Computed values

compound; symmetry; case; measured; theory; remark; result
rhombohedral Al4Sb3As; R-3m, no. 166; at 4.5 gigapascals; -; r²SCAN; -; lowest optical phonon at the zone centre (negative if imaginary) 66.50 cm⁻¹
Ca2La2Ir; P4/mmm; -; -; optB88-vdW; -; volume 36.3 Å³/atom
orthorhombic PtRh; Pmmn, no. 59; -; -; r2SCAN+SOC; -; density of states within about 0.2 eV of the Fermi level 1.577 states/eV per atom
cubic SrLaInSn; F-43m, no. 216; -; -; r²SCAN; -; "density of states within about 0.2 eV of the Fermi level 0.604 states/eV per atom; mean Fermi velocity 6.090 10⁵ m/s; Drude plasma energy (mean over directions) 4.581 eV; resistivity times mean free path, ρλ (mean over directions) 15.36 10⁻¹⁶ Ω m²"
Ca4PCl5; C2/m; +1% uniaxial strain along [100]; -; MACE-MPA-0 (machine-learned potential); -; "energy relative to the unstrained cell 0.474 meV/atom; uniaxial stress, positive in tension 0.520 GPa"
monoclinic Pd2Se2IBr3; Pm, no. 6; fixed Pd2Te2IBr3 cell; -; HSE; -; computed smallest direct gap 1.015 eV
trigonal InGa3PSb3; P3m1, no. 156; uniaxial strain ε = +2% along [0001]; -; GGA-PBEsol; without LO-TO splitting; top optical phonon 321 cm-1
AlPbO3; P-31m; -1% uniaxial strain along [11-20]; -; HSE; -; "lattice constant a 5.041 Å; lattice constant c 6.693 Å; density 6.405 g/cm³; mean distance to the nearest neighbour 1.924 Å; shortest distance from Pb to its first shell of neighbours 2.062 Å; longest distance from Pb to its first shell of neighbours 2.063 Å"
triclinic Mg2Zn3CdSe4Te2; P1, no. 1; -; -; r²SCAN; without LO-TO splitting; top optical phonon 289 cm-1
YAuAgMg; F-43m; -; -; PET-OMat-S (machine-learned potential); -; bulk modulus 71 GPa
Hf3ZnAl2; P4/mmm; -; -; r²SCAN; -; energy of formation -0.32 eV/atom
orthorhombic Pt3ZnO6; Cmmm, no. 65; -; -; HSEsol; -; computed band gap 1.17 eV
trigonal LiSrCuF6; P312, no. 149; -; -; HSE; -; "lattice constant a 5.149 Å; lattice constant c 5.203 Å; density 3.783 g/cm³; mean distance to the nearest neighbour 1.962 Å; shortest distance from F to its first shell of neighbours 1.884 Å; longest distance from F to its first shell of neighbours 2.025 Å"
4Hb-tantalum disulfide; -; under biaxial strain of -0.5% in the (0001) plane; unstrained TaS2 (Fmm2): volume = 35.06 Å³/atom (diffraction); r2SCAN+D3(BJ)-ATM; -; volume 19.2 Å³/atom
InAl3O6; Cm; -; -; r2SCAN+rVV10; -; energy of formation -2.92 eV/atom
rhombohedral Zr3Se2S; R32, no. 155; -; -; HSE; -; energy of formation -1.65 eV/atom
BiMoN3; Pmc21; -; -; PET-OMat-S+D3(BJ) (machine-learned potential); -; energy of formation 0.06 eV/atom
In2C3N6; C2/m; -; -; rVV10; -; volume 12.0 Å³/atom
orthorhombic TaV2Ir3Rh3Zn3; Imm2, no. 44; -; -; r²SCAN; -; volume 13.9 Å³/atom
BaAgI3; C2/m; -; -; r2SCAN+D4; -; hole mass (harmonic mean over directions) 0.683 m_e
monoclinic PtAl7; P2/m, no. 10; -; -; HSE; -; energy of formation -0.28 eV/atom
MnP-type nickel monosilicide; Pnma, no. 62; (001)-plane biaxial strain: +4.5%, cell clamped out of plane; -; r²SCAN; -; "electron-phonon coupling constant λ 0.251; electrons' mean free path at 300 K 12.23 nm"
rhombohedral BAl3Sb4; R3m, no. 160; at 1.5 gigapascals; -; HSE; doubtful; computed band gap 0.25 eV
cubic Ba2HfPdO6; Fm-3m, no. 225; -; -; DD-RSH-CAM; -; computed band gap 3.64 eV
trigonal HfMo4Se9Te; P3m1, no. 156; -; -; r²SCAN; doubtful: it includes the strain energy of another functional's geometry; energy of formation -0.57 eV/atom
ZnGePAs; Cm; -; -; SG4; -; volume 21.0 Å³/atom
cubic ZrFeRhGa; F-43m, no. 216; -; -; HSEsol; -; "computed smallest direct gap 0.800 eV; shear modulus (Hill average) 123.1 GPa; Young's modulus (Hill average) 308.6 GPa; elastic constant C11 351.9 GPa; elastic constant C12 137.0 GPa; elastic constant C44 134.8 GPa"
tetragonal Li2LaAlO4; I-42m, no. 121; -; -; GW (G₀W₀@PBEsol); -; computed band gap 6.92 eV
triclinic SrAs2SeS3; P1, no. 1; -; -; GGA-PBEsol; doubtful: it relaxed to a cell whose proportions differ from the given one's by over 8%; static permittivity 20.2
trigonal TaNbSi2C4; P3m1, no. 156; -; -; revTPSS; doubtful: the average over energy may be far from the value at the Fermi level itself, and can even change the other way; density of states within about 0.2 eV of the Fermi level 0.321 states/eV per atom
hexagonal GST-147; -; -; -; r2SCAN+rVV10; -; volume 31.7 Å³/atom
monoclinic LiSeAsS; Pm, no. 6; -; -; vdW-DF2; -; lowest optical phonon at the zone centre (negative if imaginary) 97.48 cm⁻¹